Simulation summary

Formula & Symmetry & Case & lab value & Method & Result \\
\hline
CuPt-ordered AlGaAs$_{2}$ (11$\bar{2}$0) surface & - & d$_{slab}$ = 4.1 Å & - & PET-OMAD-S (machine-learned potential) & surface energy 0.62 J/m^2 \\
LiI & Fm-3m & - & volume = 27.00 Å³/atom (diffraction) & PBE & average volume per atom 27.2 Å³ per atom \\
Al3Co & Pm-3m & (111) surface, 4.3 Å film & - & LDA & work function 4.66 eV \\
MoWS$_{4}$ & Cm & - & - & PBE+D3(BJ) & ΔH$_{f}$ -0.99 eV/atom \\